Simulation summary

With r2SCAN meta-GGA, we obtain for orthorhombic GaB₃N₂P₂ [#25] (remark: doubtful: it includes the strain energy of another functional's geometry) a formation energy per atom of -0.1 eV/atom.
With GW (G₀W₀@PBE), we obtain for tetragonal tantalum dioxyfluoride [#123] (+0.75% [110] uniaxial strain) a calculated E_gap of 2.9 eV. Experimentally, unstrained TaO2F (Pm-3m) has an optical gap of 4.1 eV (powder, diffuse reflectance).
Calculations on BaTiO2S [Pmm2] with DFT-LDA (remark: doubtful) yield a hole effective mass (harmonic mean over directions) of 0.399 m₀.
With SCAN, we obtain for Sr2Pt5Cd5 [P-6m2] (remark: doubtful: it includes the strain energy of another functional's geometry) a formation energy per atom of -0.5 eV/atom.
Calculations on rhombohedral GeSi₇C₈ [#160] with PET-OMAD-S (machine-learned potential) yield a Hill-averaged shear modulus G_H of 169.3 GPa, a VRH Young's modulus of 399.8 GPa, an elastic tensor component C11 of 454.6 GPa, an elastic tensor component C12 of 110.8 GPa, an elastic tensor component C13 of 60.69 GPa and an elastic tensor component C33 of 503.6 GPa.
With DFT (PBE), we obtain for hexagonal CaNi₆As₄ [#187] a net magnetization of 0.0 μB per atom.
Calculations on tetragonal Fe₄CoNi₅ [#123] with DFT (PBEsol) yield a near-Fermi-level density of states (DOS, window half-width ≈ 0.2 eV) of 0.716 states/eV per atom, a spin polarisation near the Fermi level of -37.59 % and a largest atomic spin magnetic moment of 2.481 μB.
With DFT (PBEsol), we obtain for trigonal In₂BP₂As [#156] a compression modulus of 72 GPa.
With MS2, we obtain for tetragonal Ti₂CS₂ [#139] (remark: doubtful: it includes the strain energy of another functional's geometry) a formation energy per atom of -0.8 eV/atom.
Calculations on monoclinic LaSc₂AlN₄ [#10] with PET-OMAD-S (machine-learned potential) yield an average volume per atom of 12 Å³/atom.
Calculations on orthorhombic Cd₇S₃Se₂Te₂ [#44] ((010) biaxial strain, ε_∥ = +1%, ε_⊥ = 0) with PBE+D3(BJ) yield a m_e* of 0.07 m₀.
Calculations on CdHgS2 [P3m1] (+2.4% biaxial strain in the (10-10) plane) with DFT-LDA yield an average volume per atom of 25 Å³/atom.
Calculations on WN [P63mc] (-1% uniaxial strain along [0001]) with DFT (PBEsol) yield an average volume per atom of 10 Å³/atom. Measurements on unstrained WN (P-6m2) find a volume of 10.23 Å³/atom (diffraction).
Calculations on β-NiZn [#221] with WC yield a calculated E_gap of 0.0 eV.
With DFT (PBEsol), we obtain for a sheet of lead selenide a lowest optical phonon frequency at Γ (imaginary shown as negative) of 142.3 1/cm.
Calculations on orthorhombic PZT 50/50 [#25] with DFT-LDA (remark: doubtful) yield a hole effective mass (harmonic mean over directions) of 0.480 m₀.
Calculations on 2H-tungsten diselenide [#194] ((0001) biaxial strain, ε = +1.2%) with r2SCAN+rVV10 yield a strain-induced change in total energy of 4.310 meV per atom and a half-trace of the in-plane stress tensor (compression negative) of 2.781 GPa.
With LAK, we obtain for monoclinic CuIn₄AuSn₄ [#5] a near-Fermi-level density of states (DOS, window half-width ≈ 0.2 eV) of 0.361 states/eV per atom.
With r2SCAN meta-GGA, we obtain for rock-salt silicon carbide an average volume per atom of 8 Å³/atom. When SiC (R3m) is measured, the volume is 10.33 Å³/atom (diffraction).
Calculations on trigonal SnZn₅S₆ [#156] with LDA (VWN) yield a calculated minimum direct energy gap of 0.899 eV.
Calculations on cubic magnesium telluride [#225] with GW (G₀W₀@PBE) yield a calculated E_gap of 1.2 eV. Measurements on MgTe (phase not stated) find a band gap of 3.49 eV.
Calculations on trigonal YScN₂ [#156] with MACE-MPA-0 (machine-learned potential) yield a formation energy per atom of -1.8 eV/atom.
Calculations on orthorhombic NaLaZr₂O₆ [#38] with DFT (PBEsol) yield an average volume per atom of 14 Å³/atom.
With PET-MAD-S 1.6 (machine-learned potential), we obtain for a sheet of PbS a mean 2D Young's modulus of 47.94 N/m.